{"formula": "K8At5Br3", "sg": "R-3m", "xc": "r2SCAN+rVV10", "cell volume per atom [A^3/atom]": 41.9}
{"formula": "triclinic C10H8MnN6O4S2", "sg": "P-1", "xc": "r2SCAN+rVV10", "cell volume per atom [A^3/atom]": 11.2, "observed": "volume = 11.80 Å³/atom (293 K, diffraction)"}
{"formula": "PbxCr1−xTe (x = 0.733)", "sg": "Fm-3m", "case": "random substitutional alloy", "xc": "r2SCAN+rVV10", "cell volume per atom [A^3/atom]": 31.4}
{"formula": "antiperovskite AlTi3N", "xc": "DFT (r2SCAN)", "cell volume per atom [A^3/atom]": 13.9}
{"formula": "tetragonal Sn2ZnBeAs4", "sg": "I-4", "xc": "DFT (r2SCAN)", "cell volume per atom [A^3/atom]": 23.7}
{"formula": "Ba2CrNbO6", "sg": "P63/mmc", "xc": "r2SCAN+U", "cell volume per atom [A^3/atom]": 13.5}
{"formula": "Mo2GaC MAX phase", "sg": "P63/mmc", "xc": "DFT (r2SCAN)", "cell volume per atom [A^3/atom]": 13.2}
{"formula": "monoclinic Nb2TaC3", "sg": "C2/m", "xc": "DFT (r2SCAN)", "cell volume per atom [A^3/atom]": 11.2}
{"formula": "Ni0.75Zn0.25WO4", "sg": "P2/c", "case": "random alloy", "xc": "r2SCAN+U", "cell volume per atom [A^3/atom]": 10.8}
{"formula": "triclinic BiTe2Br4", "sg": "P-1", "xc": "r2SCAN+rVV10", "cell volume per atom [A^3/atom]": 35.1}
{"formula": "Sr2Ru0.267Rh0.733O4", "sg": "I4/mmm", "case": "random substitutional alloy", "xc": "DFT (r2SCAN)", "cell volume per atom [A^3/atom]": 13.7}
{"formula": "SnxY1−xTe (x = 0.233)", "sg": "Fm-3m", "case": "random substitutional alloy", "xc": "r2SCAN+rVV10", "remark": "The cell didn't keep the structure that is given, since its atoms moved up to 1.5 Å from their sites, so its values are those of a distorted form", "cell volume per atom [A^3/atom]": 30.7}
{"formula": "Si1−xGex (x = 0.109)", "sg": "Fd-3m", "case": "random substitutional alloy", "xc": "DFT (r2SCAN)", "cell volume per atom [A^3/atom]": 20.4}
{"formula": "Cu2CdSn0.25Ge0.75Se4", "sg": "I-42m", "case": "random substitutional alloy", "xc": "DFT (r2SCAN)", "cell volume per atom [A^3/atom]": 23.4}
{"formula": "CuZn2GaS4", "sg": "I-42m", "xc": "DFT (r2SCAN)", "cell volume per atom [A^3/atom]": 19.1, "observed": "volume = 19.03 Å³/atom (299 K, diffraction)"}
{"formula": "orthorhombic TlLiO", "sg": "Pmmn", "xc": "r2SCAN+rVV10", "cell volume per atom [A^3/atom]": 16.3}